Simulation summary

Task: estimate the DD-RSH-CAM result for K5Na3O4 (Imm2).
Answer: theoretical band gap 3.40 eV

Q: What does r²SCAN-L give for YbLu3O4Cl4 (Pm) (remark: 4f levels left out)?
A: The theoretical band gap is 4.68 eV.

Task: estimate the HSE06 result for FrAlGe (P4/nmm).
Answer: theoretical band gap 0.00 eV

Task: estimate the r²SCAN result for AgGaTe2 (P21/c).
Answer: theoretical band gap 0.86 eV
When AgGaTe2 (I-42d) is measured, the band gap is 1.32 eV.

Task: estimate the HSE06 result for Sr2CuO2F2 (Fmmm).
Answer: theoretical band gap 0.00 eV

Q: What does HSE06 give for ScTi7Mo2Al6 (C2)?
A: The theoretical band gap is 0.00 eV.

Q: What does PBEsol give for TaPt (Cmcm)?
A: The theoretical band gap is 0.00 eV.
Experiment gives TaPt (phase not stated) a band gap of 0 eV (a metal, no gap).

Q: What does HSE06 give for a (100) slab of Au8Ag3 (roughly 13 Å in thickness, a {510} face of the cubic parent, outermost gold substituted with copper)?
A: The theoretical band gap is 0.00 eV.

Task: estimate the HSE06 result for a (100) slab of Sr2In2O5 (thickness ≈ 14 Å, indices referred to the ordered cell, Ca substituted for the outermost Sr).
Answer: theoretical band gap 2.58 eV

Q: What does HSE06 give for CuGa2AsSe2 (010) (Cmc21) (10.3-Å-thick slab)?
A: The theoretical band gap is 1.64 eV.

Task: estimate the r²SCAN result for CrIr2Rh (100) (I4/mmm) (3.8-Å-thick slab) (remark: doubtful).
Answer: theoretical band gap 0.00 eV

Task: estimate the PBEsol result for VWGeSi3 (010) (Amm2) (6.8-Å-thick slab).
Answer: theoretical band gap 0.00 eV

Task: estimate the LDA result for TiNi2CuAl2 (Amm2).
Answer: theoretical band gap 0.00 eV

Task: estimate the LDA result for the (100) surface of Ti2C (Pnma) (5.0 Å film).
Answer: theoretical band gap 0.00 eV

Q: What does HSE12s give for a (11-20) film of Sc4PdZnGa2 (about 9 Å thick ({110} on the underlying cubic axes), with Sn for the outermost Ga)?
A: The theoretical band gap is 0.00 eV.

Q: What does HSE12s give for V4GeSiN2 (11-20) (P-6m2) (4.4-Å-thick slab)?
A: The theoretical band gap is 0.00 eV.

Q: What does LDA give for Mg2AuSn (P4/mmm)?
A: The theoretical band gap is 0.00 eV.

Q: What does vdW-DF3-opt2 give for Ge3Si2C (I-4m2)?
A: The theoretical band gap is 0.00 eV.

Task: estimate the HSE06 result for the (100) surface of Y3GeTe2 (Immm) (8.4 Å film).
Answer: theoretical band gap 0.00 eV

Q: What does r²SCAN-L give for LiLa2O3H (Immm)?
A: The theoretical band gap is 2.18 eV.

Task: estimate the HSE06 result for W2Ru3Pt (P1).
Answer: theoretical band gap 0.00 eV

Q: What does HSE06 give for Zn5S4Te (100) (I-4) (4.3-Å-thick slab)?
A: The theoretical band gap is 2.75 eV.

Q: What does vdW-DF-cx give for FeCo6Ga3 (P21/m)?
A: The theoretical band gap is 0.00 eV.

Q: What does GW (G₀W₀@HSE06) give for Rb2SrSn2S4 (C2/m)?
A: The theoretical band gap is 1.97 eV.